Calculated properties

Compound & Symmetry & System & expt. & Functional & Remark & Result \\
\hline
Re3Ir & #139 & (001) in-plane biaxial strain of +2% & - & DFT-r2SCAN & - & density of electronic states g(E) within roughly 0.2 eV on either side of the Fermi level 0.771 states/eV per atom; average band velocity magnitude at EF 5.542 10⁵ m/s; strain energy 22.71 meV/atom; direction-averaged in-plane stress σip (positive for tension) 11.69 GPa \\
Ca2MgHgN2I2 & #35 & - & - & MS2 & doubtful & hole conductivity effective mass (directional harmonic mean) 1.709 m₀ \\
Rh2Al5 & #194 & (10-10) in-plane biaxial strain of +0.5% & - & PET-MAD-S 1.6 (machine-learned potential) & - & volume 15.2 Å³/atom \\
Cu2In2S3Se & #5 & - & CuInS1.5Se0.5 (alloy, I-42d): band gap 1.3 eV (film, spray pyrolysis) & r²SCANh+D4 & - & theoretical Eg 0.94 eV \\
MgSe2O5 & #15 & - & - & PBE+D3(BJ) & doubtful: it includes the strain energy of another functional's geometry & ΔEf -1.21 eV atom⁻¹ \\
Mg2PbP2 & #115 & - & - & DFT (LDA) & - & ΔEf -0.27 eV atom⁻¹ \\
Ag & #63 & - & Ag (Fm-3m): band gap 0 eV (a metal, no gap) & DFT-PBEsol & - & theoretical Eg 0.00 eV \\
Sn2Ge2SSe3 & #6 & [010]–[001] shear strain: +3.6% & - & DFT (LDA) & - & hole conductivity effective mass (directional harmonic mean) 0.349 m₀; strain energy 1.561 meV/atom; shear stress component 0.601 GPa \\
VWCN & #160 & -1% axial strain in the [0001] direction & - & LAK & - & density of electronic states g(E) within roughly 0.2 eV on either side of the Fermi level 0.421 states/eV per atom; average band velocity magnitude at EF 4.654 10⁵ m/s \\
In3PAs2 & #25 & - & - & MACE-MPA-0 (machine-learned potential) & without LO-TO splitting & highest phonon wavenumber at q = 0 (without LO–TO splitting) 311 cm^-1 \\
HfTaNbN3 & #11 & - & - & PET-OMat-S (machine-learned potential) & without LO-TO splitting & highest phonon wavenumber at q = 0 (without LO–TO splitting) 618 cm^-1 \\
CsNaPb2Br6 & #123 & P = 1 GPa & - & DFT-PBEsol & - & a-axis lattice constant 5.768 Å; length of lattice vector c 11.56 Å; crystallographic density Dx 4.529 g/cm³; mean nearest-neighbor separation 3.107 Å; smallest first-neighbour distance of cesium 4.079 Å; distance from cesium to the furthest atom in its first coordination sphere 4.242 Å \\
BiSbSe4 & #63 & - & - & PET-OMat-S (machine-learned potential) & - & volume 36.9 Å³/atom \\
CdTe & #194 & - & - & DFT-r2SCAN & doubtful: it includes the strain energy of another functional's geometry & total energy per atom referenced to the zinc-blende (B3) structure 195.9 meV/atom \\
In2Ga2SeTe3 & Fmm2 & +2.4% biaxial strain in the (001) plane & - & DFT-PBE & - & volume 31.3 Å³/atom \\
In3La & #221 & - & - & DFT-r2SCAN & - & volume 27.1 Å³/atom \\
PbFe2TiO6 & #146 & (0001) in-plane biaxial strain of +1% & - & PBE0 & - & magnetic moment 0.00 Bohr magnetons per atom \\
beta-Li3PO4 & - & - & volume 9.72 Å³/atom (diffraction) & MACE-MPA-0 (machine-learned potential) & - & volume 10.2 Å³/atom \\
TaW2Mo3 & #6 & - & - & DFT (LDA) & doubtful: it includes the strain energy of another functional's geometry & ΔEf -0.06 eV atom⁻¹ \\
NaBiS2 & #166 & +3% axial strain in the [11-20] direction & - & DFT-r2SCAN & - & strain energy 5.077 meV/atom; uniaxial stress σ (positive in tension) 2.259 GPa \\
TiWTaC3 & #156 & (0001) in-plane biaxial strain of -1.5% & - & PET-MAD-S 1.6 (machine-learned potential) & - & strain energy 6.280 meV/atom; direction-averaged in-plane stress σip (positive for tension) -6.490 GPa \\
Pb2CoF6 & Cmce & - & - & PBE+U & - & magnetic moment 0.33 Bohr magnetons per atom \\
Sn2TiGeS4Se4 & #5 & - & - & DFT-PBEsol & - & theoretical Eg 0.91 eV \\
MgSO & #160 & - & - & DFT-HSE06 & - & theoretical Eg 0.59 eV \\
LaY4As5 & #166 & - & - & DFT-PBE & - & volume 25.7 Å³/atom \\
Ta2O5 & #59 & (100) in-plane biaxial strain of -2% & - & DFT-PBEsol & - & distance from tantalum to the furthest atom in its first coordination sphere 2.171 Å; strain perpendicular to the (100) plane 1.401 % \\
cubic perovskite PbGeO3 & - & +1% axial strain in the [001] direction & unstrained PbGeO3 (R-3): volume 17.08 Å³/atom (293 K, diffraction) & PBEsol+D3 & - & volume 11.3 Å³/atom \\
CrTiCN & #160 & - & - & DFT-PBE & - & density of electronic states g(E) within roughly 0.2 eV on either side of the Fermi level 0.671 states/eV per atom; average band velocity magnitude at EF 2.622 10⁵ m/s; spin polarisation near the Fermi level 44.14 %; highest spin moment of any atom 1.755 μ_B \\
trigonal Te & #154 & (0001) in-plane biaxial strain of +1.6% & unstrained Te (crystalline tellurium, P3121): highest zone-centre phonon 142 cm⁻¹ (Raman scattering) & r²SCAN+D3(BJ) & without LO-TO splitting & highest phonon wavenumber at q = 0 (without LO–TO splitting) 141 cm^-1 \\
SnCuO2 & - & atomically thin sheet, +4.5% in-plane uniaxial strain perpendicular to the shortest lattice vector, other dimensions fixed & - & DFT-PBE & - & mean nearest-neighbor separation 2.048 Å; z_max − z_min of the atomic positions 1.451 Å; smallest first-neighbour distance of oxygen 1.957 Å; distance from oxygen to the furthest atom in its first coordination sphere 2.028 Å \\
NaCl-type ZrAs & - & - & - & WC & - & longitudinal acoustic velocity (polycrystalline average) 5.677 km/s; isotropic aggregate VS 3.127 km/s; Debye temperature derived from elastic moduli 382.9 K \\
Cs3As & #225 & P = 2 GPa & Cs3As (P63cm) at ambient pressure: volume 46.77 Å³/atom (293 K, diffraction) & DFT-PBEsol & - & volume 36.8 Å³/atom \\